Measurements on In0.25Ga0.75As (alloy, F-43m) find a band gap of 1.18 eV (film, strained on GaAs, optical measurement). At the DFT-HSE06 level, Ge substituting for In in InGa3As4 [Pmm2] (1 in 4) shows a calculated widest DOS gap near the Fermi level EF of 0.711 eV and a calculated E_gap (HOMO-LUMO) of 0.000 eV. As measured, undoped CuAlSnSe4 (tetragonal) has a band gap of 1.9 eV. According to DFT-PBEsol, Bi substituting for Sn in CuAlSnSe4 [I-4] (1 in 5) has a calculated widest DOS gap near the Fermi level EF of 0.586 eV and a calculated E_gap (HOMO-LUMO) of 0.000 eV. According to RS-DDH, a Li-for-Ge substitution in scheelite ZrGeO4 (site fraction 1/10) has a calculated widest DOS gap near the Fermi level EF of 3.759 eV, a calculated E_gap (HOMO-LUMO) of 0.960 eV, a total magnetic moment per cell of 3 μB and a maximum local spin moment of 0.572 μB. According to DFT-HSE06, a Ge-for-Ga substitution in triclinic In2GaAl3As6 [P1, #1] (site fraction 1/4) has a calculated widest DOS gap near the Fermi level EF of 1.061 eV and a calculated E_gap (HOMO-LUMO) of 0.000 eV. At the HISS level, S substituting for Se in BeZn3Se4 [P-43m] (1 in 16) shows a calculated widest DOS gap near the Fermi level EF of 3.507 eV and a calculated E_gap (HOMO-LUMO) of 3.507 eV. According to DFT-HSE06, a neutral vacancy on the Cs sublattice in Dion–Jacobson CsBiNb2O7 (44-atom host supercell) has a calculated widest DOS gap near the Fermi level EF of 3.057 eV, a calculated E_gap (HOMO-LUMO) of 0.882 eV, a total magnetic moment per cell of 1 μB and a maximum local spin moment of 0.260 μB. At the DFT-HSE06 level, a neutral Cu interstitial in Ga4Al3Sb7 [R3] (28-atom cell) shows a calculated widest DOS gap near the Fermi level EF of 1.027 eV and a calculated E_gap (HOMO-LUMO) of 0.000 eV. Experiment gives In2S3 (I41/amd) a band gap of 2.12 eV (powder, optical characterisation). At the DFT-HSE06 level, orthorhombic In2S3 [Fddd, #70] shows a calculated widest DOS gap near the Fermi level EF of 1.851 eV and a calculated E_gap (HOMO-LUMO) of 1.851 eV. According to DFT-HSE06, a Te-for-Se substitution (site 1 of 2) in a sheet of Ge4SSe3 (8.33% Te-doped) has a calculated widest DOS gap near the Fermi level EF of 1.495 eV and a calculated E_gap (HOMO-LUMO) of 1.495 eV. As measured, MgTe (phase not stated) has a band gap of 3.6 eV. According to BEEF-vdW, NiAs-type MgTe [P63/mmc] has a calculated widest DOS gap near the Fermi level EF of 0.929 eV and a calculated E_gap (HOMO-LUMO) of 0.929 eV. According to TASK, Ni substituting for Ir in NaBaIrH6 [F-43m] (1 in 4) has a calculated widest DOS gap near the Fermi level EF of 2.903 eV and a calculated E_gap (HOMO-LUMO) of 0.000 eV. At the mTASK level, a P-for-O substitution in orthorhombic Sr2OBr2 [Ibam, #72] (site fraction 1/6) shows a calculated widest DOS gap near the Fermi level EF of 2.602 eV and a calculated E_gap (HOMO-LUMO) of 1.914 eV. At the HSE03 level, orthorhombic Cs2PtCl2Br2 [Pmm2, #25] shows a calculated widest DOS gap near the Fermi level EF of 3.102 eV and a calculated E_gap (HOMO-LUMO) of 3.102 eV. At the PBE0 level, monoclinic SbFeO2F2 [C2/c, #15] shows a calculated widest DOS gap near the Fermi level EF of 3.157 eV, a calculated E_gap (HOMO-LUMO) of 3.157 eV and a maximum local spin moment of 4.215 μB. As measured, undoped CeO2 (cubic, Fm-3m) has a band gap of 3.2 eV. According to RS-DDH, a K-for-Ce substitution in ceria (CeO2) [Fm-3m, #225] (site fraction 1/8) (remark: doubtful: the run may have ended in a false, metastable or unconverged electronic or spin state) has a calculated widest DOS gap near the Fermi level EF of 2.960 eV, a total magnetic moment per cell of 1 μB and a maximum local spin moment of 0.071 μB. According to PBE0, a neutral Si vacancy (site 1 of 3) in Ge3Si3N8 [Cc] (28-atom cell) has a calculated widest DOS gap near the Fermi level EF of 2.088 eV, a calculated E_gap (HOMO-LUMO) of 0.000 eV, a total magnetic moment per cell of 4 μB and a maximum local spin moment of 0.704 μB. According to r2SCAN+D3(BJ), a Mg-for-Na substitution in tugtupite (Na4BeAlSi4O12Cl) (site fraction 1/8) has a calculated widest DOS gap near the Fermi level EF of 5.192 eV and a calculated E_gap (HOMO-LUMO) of 0.000 eV. According to DFT-HSE06, a neutral Sb-on-Ge antisite in GeSb2Te4 [Pbam] (28-atom cell) has a calculated widest DOS gap near the Fermi level EF of 0.262 eV and a calculated E_gap (HOMO-LUMO) of 0.000 eV. According to DD-r2SCANH, NaSe [P63/mmc] has a calculated widest DOS gap near the Fermi level EF of 2.032 eV and a calculated E_gap (HOMO-LUMO) of 2.032 eV. According to r2SCAN50, neutral Zn on the Te site in rhombohedral Hg2Zn3Se4Te [R3m, #160] (40-atom host supercell) has a calculated widest DOS gap near the Fermi level EF of 1.254 eV and a calculated E_gap (HOMO-LUMO) of 0.598 eV. According to DFT-HSE06, a two-dimensional structure of InSiTe3 has a calculated widest DOS gap near the Fermi level EF of 1.522 eV and a calculated E_gap (HOMO-LUMO) of 1.522 eV. At the DFT-HSE06 level, a neutral C interstitial in CsRbPtC2 [P3m1] (30-atom cell) (remark: doubtful) shows a calculated widest DOS gap near the Fermi level EF of 0.828 eV and a calculated E_gap (HOMO-LUMO) of 0.828 eV. At the SOGGA level, triclinic AsNbO4 [P-1, #2] shows a calculated widest DOS gap near the Fermi level EF of 2.588 eV and a calculated E_gap (HOMO-LUMO) of 2.588 eV. According to DFT-r2SCAN, a Mo-for-Mg substitution (4-fold site) in hexagonal Mg3BN3 [P6_3/mmc, #194] (site fraction 1/24) has a calculated widest DOS gap near the Fermi level EF of 0.925 eV and a calculated E_gap (HOMO-LUMO) of 0.925 eV.